Simulation summary

Within MACE-MPA-0 (machine-learned potential), ordered InCl₀.₅I₀.₅ (P4/mmm) (remark: without LO-TO splitting) is found to have a highest phonon wavenumber at q = 0 (without LO–TO splitting) of 71 cm^-1.
Within r2SCAN, Ca₂Sr₂As₂O (Cmm2) is found to have a harmonic mean of the directional hole effective masses of 0.410 m0.
Within PBE, ordered Hf₀.₂₅Zr₀.₇₅Si (Pmm2) is found to have a volume of 18.2 Å^3/atom.
Within PET-OMAD-S+D3(BJ) (machine-learned potential), InSc₂N₃ (Immm) (uniaxially strained by -2% along [010]) is found to have a volume of 11.2 Å^3/atom.
SnRbBr₃ (Pm-3m) (+1% biaxial strain parallel to (111)) was studied in r2SCAN, where its electron effective mass m* equals 0.12 m0.
SnMgO₂ (P4mm) was studied in LDA, where its calculated band gap equals 1.44 eV.
InRuSn4 (I4/mcm) was studied in SevenNet-l3i5 (machine-learned potential), where its Hill-averaged shear modulus GH equals 12.82 GPa, its polycrystalline Young's modulus (Hill) equals 35.68 GPa, its c11 equals 72.04 GPa, its c12 equals 42.89 GPa, its c13 equals 47.81 GPa and its c33 equals 76.30 GPa.
Within r2SCAN+SOC, Hg₂La (P6/mmm) (-2% biaxial strain parallel to (0001)) is found to have an electronic density of states near the Fermi level (within about 0.2 eV) of 0.740 states/eV per atom and a mean Fermi velocity ⟨vF⟩ of 4.554 10⁵ m/s.
Within PBE+U, Hg2Fe2Nb2O9 (P-3c1) is found to have a formation energy per atom of -1.96 eV/atom.
Within PBEsol, GeSb2Se2Te2 (I-4m2) is found to have a cell length a of 5.818 Å, a c of 11.79 Å, a mass density of 6.067 g/cm³ and a mean nearest-neighbour distance of 2.877 Å.
Sn₂Fe₆Dy₃ (Im-3m) was studied in PBE, where its formation energy per atom equals -0.12 eV/atom.
RbCdBr3 (Pm-3m) was studied in PBEsol, where its Poisson's ratio (Hill) equals 0.315, its polycrystalline P-wave velocity equals 3.208 km/s, its transverse sound velocity vt of the polycrystalline aggregate equals 1.666 km/s and its Debye temperature ΘD from the average sound velocity equals 173.9 K.
HfTiN2 (P-6m2) was studied in PBE, where its formation energy per atom equals -1.58 eV/atom.
Within HSE06@PBE, rock-salt CsF (Fm-3m) (+3% biaxial strain parallel to (001)) is found to have a calculated minimum direct energy gap of 7.564 eV.
Within PBE, AlInB2Sb4 (P-4m2) (+2% biaxial strain in the (110) plane) is found to have a cell length a of 4.067 Å, a c of 24.87 Å, a mass density of 5.256 g/cm³, a mean nearest-neighbour distance of 2.484 Å, a shortest In nearest-neighbour distance of 2.819 Å and a largest In–ligand distance in the first coordination shell of 2.821 Å.
Within LDA, MnPSe₃ (R-3) (+3% [11-20]/[1-100] shear strain) is found to have a highest spin magnetic moment among all atomic sites of 4.505 μ_B. As measured, unstrained MnPSe3 (R-3) has an ordered moment of 3.6 μB (for Mn, 1.5 K, neutron powder diffraction).